Formula  Symmetry  System  Functional  Remark  Atomic volume [Å³/atom]  lab value
GaAlN2  P3m1  -  PET-OMat-S (machine-learned potential)  -  11.2  -
LiBiCl6  #148  -  DFT-PBE  -  27.1  -
rock-salt ScN  -  -  revTPSS  -  11.5  volume 10.94 Å³/atom (diffraction)
WMoN2  #25  -  MACE-MPA-0 (machine-learned potential)  -  9.9  -
PbSn3S4  #166  at 3 GPa  DFT (LDA)  -  22.7  -
BiVTe4  Cmmm  at 0.5 GPa  SevenNet-l3i5 (machine-learned potential)  -  33.8  -
Ga3P2As  Imm2  -  r²SCAN+D3(BJ)-ATM  -  20.8  -
Ni4GeSi3  #146  -0.75% biaxial strain parallel to (10-10)  PET-OMat-S (machine-learned potential)  -  11.8  -
MoNbCN  #160  -  vdW-DF  -  11.3  -
LaNi2Si  #166  -  CHGNet 0.3.0 (machine-learned potential)  -  17.3  volume 17.63 Å³/atom (293 K, diffraction)
BaPbTi2O6  Pmm2  -  SevenNet-0 (machine-learned potential)  doubtful: it relaxed to a cell whose proportions differ from the given one's by over 8%  14.1  -
hexagonal Co2Ge  -  at 20 GPa  DFT-PBEsol  -  10.3  -